Simulation summary

formula, space group, system, functional, result, measured
Y₃BiO₃, P-1, "Se replacing O (site 3 of 3), 1 in 12", r2SCAN meta-GGA, a-axis length 3.949 Å; cell length b 6.851 Å; c-axis lattice parameter 10.82 Å; mean distance between the dopant and its 4 nearest neighbours 2.756 Å; per-atom volume change ΔV/V_0 4.300 %, -
ScAuSi, P-6m2, -, r2SCAN meta-GGA, a-axis length 4.223 Å; c-axis lattice parameter 6.880 Å; density ρ 8.439 g/cc; ⟨d_NN⟩ 2.612 Å; shortest interatomic distance d_min 2.501 Å, "a = 4.212 Å (single crystal, single-crystal diffractometry)"
CaScAuTe₃, P2₁/m, -, DFT (PBEsol), a-axis length 7.973 Å; cell length b 4.116 Å; c-axis lattice parameter 9.878 Å; density ρ 7.002 g/cc; ⟨d_NN⟩ 2.870 Å; conventional unit-cell parameter β 103.4 deg, -
Fe₃Co₄Ni₅, P2/m, "Cu replacing Ni (site 1 of 3), 1 in 10", r2SCAN meta-GGA, a-axis length 4.964 Å; cell length b 3.557 Å; c-axis lattice parameter 7.764 Å; mean distance between the dopant and its 12 nearest neighbours 2.502 Å; per-atom volume change ΔV/V_0 0.458 %, -